Computed values

1. CaZnSi (Cmcm): LDA theoretical E<sub>gap</sub> 0.00 eV
2. ZnSc<sub>2</sub>Sb (Amm2), with the lattice vectors of Y<sub>2</sub>ZnSb: HISS+SOC theoretical E<sub>gap</sub> 0.00 eV
3. InAuS<sub>2</sub> (P-4m2): HSE06 theoretical E<sub>gap</sub> 0.24 eV
4. CdPt<sub>3</sub> (R-3m): HSEsol+SOC theoretical E<sub>gap</sub> 0.00 eV
5. MoYRa<sub>2</sub>O<sub>6</sub> (Fm-3m), under biaxial strain of +1.5% in the (001) plane, other dimensions fixed: HSE06 theoretical E<sub>gap</sub> 0.00 eV
6. GaTi<sub>2</sub> (P-62m): HSEsol theoretical E<sub>gap</sub> 0.00 eV
7. SrCaAuSb (F-43m), on the lattice of SrCaAuBi: HSE06 theoretical E<sub>gap</sub> 0.67 eV
8. HfSi (Cmcm): LAK theoretical E<sub>gap</sub> 0.00 eV
9. BiAgO<sub>2</sub> (R-3m): HSE06 theoretical E<sub>gap</sub> 1.84 eV
10. K<sub>2</sub>SeS (P6<sub>3</sub>mc), biaxially strained by +4.5% in the (0001) plane: PBEsol theoretical E<sub>gap</sub> 1.27 eV
11. In<sub>3</sub>CuPd<sub>4</sub> (P4/mmm), with the lattice vectors of Pd<sub>4</sub>CuAl<sub>3</sub>: r2SCAN+SOC theoretical E<sub>gap</sub> 0.00 eV
12. Pb7SnSe8 (Fm-3m): GW (G0W0@r2SCAN) theoretical E<sub>gap</sub> 0.17 eV
13. MoReB<sub>2</sub> (Amm2): HSEsol theoretical E<sub>gap</sub> 0.00 eV
14. AlGaNP (P3m1), -2.25% strain along [11-20], no Poisson relaxation: HSE06 theoretical E<sub>gap</sub> 0.00 eV
15. ScInNa<sub>2</sub>SeS<sub>3</sub> (Pm): HSE06 theoretical E<sub>gap</sub> 2.02 eV
16. LaSn (P21/m): r2SCAN theoretical E<sub>gap</sub> 0.00 eV
17. TiGe3O8 (P-4m2): RS-DDH theoretical E<sub>gap</sub> 7.89 eV
18. Ga<sub>4</sub>InMgS<sub>8</sub> (F-43m): r2SCAN theoretical E<sub>gap</sub> 0.00 eV
19. Cd4ZnSeTe4 (I-4m2), -2.25% biaxial strain in the (001) plane: HSE06 theoretical E<sub>gap</sub> 1.43 eV
20. BaSiN<sub>2</sub> (I-42d), under biaxial strain of +2.4% in the (110) plane, other dimensions fixed: HSE06 theoretical E<sub>gap</sub> 3.22 eV; vs observed: unstrained BaSiN2 (Cmce): band gap 4.1 eV (powder, diffuse reflectance)
21. antiperovskite La3InO (Pm-3m): LDA theoretical E<sub>gap</sub> 0.00 eV; vs observed: band gap 0 eV (perovskite, a metal, no gap)
22. LuCsSeTe (R3m): optB88-vdW theoretical E<sub>gap</sub> 1.27 eV
23. V<sub>2</sub>MoN (P4/nmm): HSE06 theoretical E<sub>gap</sub> 0.00 eV
24. In<sub>2</sub>S<sub>3</sub> (R-3c), under an applied pressure of 4 GPa: HSE06 theoretical E<sub>gap</sub> 1.81 eV; vs observed: In2S3 (β, I41/amd) at ambient pressure: band gap 2.0 eV